DFT results

RhScLi₂O₄ in P2/m; GGA-PBEsol; calculated bandgap 1.28 eV
AlGaSb₂ in Pmc2₁; SCAN0; calculated bandgap 1.78 eV
Cd₃Nb in Pm-3m; DFT-LDA; calculated bandgap 0.00 eV
sodium selenide (Na₂Se) in Fdd2; PBEsol+D3; calculated bandgap 1.74 eV
Mo₄S₇Se in Cm; GFN1-xTB (tight binding) (remark: doubtful: it relaxed to a cell whose proportions differ from the given one's by over 8%); calculated bandgap 0.90 eV
Ca₂MgF₆ in P-31m, under uniaxial strain of +1.5% in the [0001] direction; N12-SX; calculated bandgap 9.30 eV
CuSrH₃ in Cmc2₁, pressure: 5 GPa; mBEEF; calculated bandgap 1.73 eV
zinc-blende beryllium oxide; DD-r²SCANH; calculated bandgap 10.61 eV [expt.: BeO (P63mc): band gap = 10.5 eV (300 K, average over anisotropy)]
PdK₂O₂ in Immm; HSE06@PBE; calculated bandgap 3.26 eV
AlRhBr₆ in C2; LC-ωPBE; calculated bandgap 8.21 eV
zinc metavanadate (ZnV₂O₆) in Amm2; r²SCAN; calculated bandgap 1.94 eV [expt.: ZnV2O6 (C2/m): band gap = 2.09 eV (powder, diffuse reflectance)]
MoWTe₄ in R3m; rVV10; calculated bandgap 0.76 eV
CdScCsCl₆ in P312; DD-r²SCANH; calculated bandgap 7.47 eV
ZnPt₂ScSr in I-4m2; GGA-PBEsol; calculated bandgap 0.00 eV
LiGaSeS in I212121, +0.75% biaxial strain in the (001) plane; HSEsol; calculated bandgap 3.67 eV
Pd₂RbK₃H₄ in Amm2; rev-vdW-DF2; calculated bandgap 0.85 eV
TlCaCsF₄ in I4mm; DD-r²SCANH+SOC; calculated bandgap 7.39 eV
Hg₄SSe₂Te in Pmm2; PBE0 (remark: doubtful: the k-points may have missed a band edge, or a crossing of bands); calculated bandgap 0.24 eV
Al₂VZr in I4/mmm, in the unit cell of TiVAl₂; GGA-PBEsol; calculated bandgap 0.00 eV
Cd₂SrO₃ in Immm; AM05; calculated bandgap 0.00 eV
3R-MoS2 in R3m, at 2 GPa; HSE06+D3(BJ); calculated bandgap 1.10 eV
Al₅CuPt₂ in Pm, in the unit cell of Ni₂CuAl₅; DFT-LDA; calculated bandgap 0.00 eV
Zn5Cu4 in I4/mmm, at 12 GPa; HSEsol; calculated bandgap 0.00 eV
indium niobate (InNbO₄) in F-43m; GW (G0W0@HSE06); calculated bandgap 7.09 eV
Heusler InCu₂Zr; WC; calculated bandgap 0.00 eV
PbBiVO5 in P-1, at 10 GPa; HSE; calculated bandgap 3.61 eV
La₂MgSc in Pmm2; GGA-PBEsol; calculated bandgap 0.00 eV
Cd₄SSe₃ in R-3m; HSE (remark: doubtful); calculated bandgap 0.48 eV
TaLuSe₄ in P2/c, under uniaxial strain of -2% in the [010] direction; HSE; calculated bandgap 1.17 eV
beryllium sulfide (BeS) in P4/nmm; HSE06+D3; calculated bandgap 4.35 eV [expt.: BeS (F-43m): band gap = 5.5 eV]
SnCdAgCuSe₄ in I-4; HSE; calculated bandgap 0.59 eV
Au6Pd in P4/mmm; HSE; calculated bandgap 0.00 eV